Calculated properties

Pb₃SnS₃Se (R3m, rhombohedral) by r²SCAN → lattice parameter along the a axis 4.232 Å, cell parameter along the c axis 41.48 Å, theoretical density 7.090 g/cm3, nearest-neighbor distance averaged over all atoms 2.967 Å
PdPtGe (P6₃mc, hexagonal), -1.2% (0001) biaxial strain by r²SCAN → lattice parameter along the a axis 4.042 Å, cell parameter along the c axis 6.766 Å, theoretical density 12.98 g/cm3, nearest-neighbor distance averaged over all atoms 2.492 Å, smallest first-neighbour distance of platinum 2.475 Å, largest Pt–ligand distance in the first coordination shell 2.943 Å
gamma-WO₃ by GGA-PBEsol → lattice parameter along the a axis 7.638 Å, b 7.504 Å, cell parameter along the c axis 10.78 Å, theoretical density 7.033 g/cm3, nearest-neighbor distance averaged over all atoms 1.797 Å, lattice angle β of the conventional cell 134.9 deg; vs measured: a = 7.297, b = 7.528, c = 7.68 Å (monoclinic, powder, P21/n setting, XRD Rietveld refinement, on the paper's own axes), density = 7.16 g/cm³
Bi₂Te₃O₁₀ (C2/c, monoclinic) by r²SCAN → lattice parameter along the a axis 16.25 Å, b 7.828 Å, cell parameter along the c axis 8.201 Å, theoretical density 6.539 g/cm3, nearest-neighbor distance averaged over all atoms 1.908 Å, lattice angle β of the conventional cell 110.7 deg